First-principles data

6H-cadmium(II) iodide in P-3m1 was studied in r2SCAN+rVV10 (remark: without LO-TO splitting), where its highest Γ-point phonon frequency equals 150 cm^-1.

Within r2SCAN meta-GGA, V2SnSrO8 in C2/c (remark: without LO-TO splitting) is found to have a highest Γ-point phonon frequency of 981 cm^-1.

Fe2VO7P in Cm was studied in r2SCAN+U (remark: has imaginary modes; without LO-TO splitting), where its highest Γ-point phonon frequency equals 1037 cm^-1.

Within r2SCAN meta-GGA, Sc2(TeO3)3 in P63/m (remark: without LO-TO splitting) is found to have a highest Γ-point phonon frequency of 889 cm^-1.

YAgSnSe3 in Cmcm was studied in r2SCAN meta-GGA (remark: has imaginary modes; without LO-TO splitting), where its highest Γ-point phonon frequency equals 188 cm^-1.

Within r2SCAN+rVV10, NaCsS in P4/nmm (remark: without LO-TO splitting) is found to have a highest Γ-point phonon frequency of 223 cm^-1.

MgIn2HfO6 in R3 was studied in r2SCAN meta-GGA (remark: without LO-TO splitting), where its highest Γ-point phonon frequency equals 669 cm^-1.

As measured, WSb2O6 (P-1) has a highest zone-centre phonon of 884 cm⁻¹ (nanostructure, 295 K, Raman). WSb2O6 in P-1 was studied in r2SCAN meta-GGA (remark: without LO-TO splitting), where its highest Γ-point phonon frequency equals 985 cm^-1.

Within r2SCAN+U, manganese tantalate (MnTa2O6) in P4_2/mnm (remark: without LO-TO splitting) is found to have a highest Γ-point phonon frequency of 882 cm^-1.

Within r2SCAN+U, Mn2Na2O3 in P4_32_12 (remark: without LO-TO splitting) is found to have a highest Γ-point phonon frequency of 605 cm^-1.

ZnVO(PO4) in C2/c was studied in r2SCAN+U (remark: without LO-TO splitting), where its highest Γ-point phonon frequency equals 1089 cm^-1.

Within r2SCAN meta-GGA, B-type aluminum metaphosphate (remark: without LO-TO splitting) is found to have a highest Γ-point phonon frequency of 1360 cm^-1.

Tl2Pb(SeO4)2 in R-3m was studied in r2SCAN+rVV10 (remark: has imaginary modes; without LO-TO splitting), where its highest Γ-point phonon frequency equals 867 cm^-1.

PbTl3Cl5 in P4_1 was studied in r2SCAN+rVV10 (remark: without LO-TO splitting), where its highest Γ-point phonon frequency equals 198 cm^-1.

Within r2SCAN meta-GGA, matlockite-type BaClF in P4/nmm (remark: without LO-TO splitting) is found to have a highest Γ-point phonon frequency of 284 cm^-1.

Experimentally, Sr2CoWO6 (I4/m) has a highest zone-centre phonon of 850 cm⁻¹ (powder, 295 K, unpolarised Raman scattering). strontium cobalt tungstate (Sr2CoWO6) in C2/m was studied in r2SCAN+U (remark: without LO-TO splitting), where its highest Γ-point phonon frequency equals 843 cm^-1.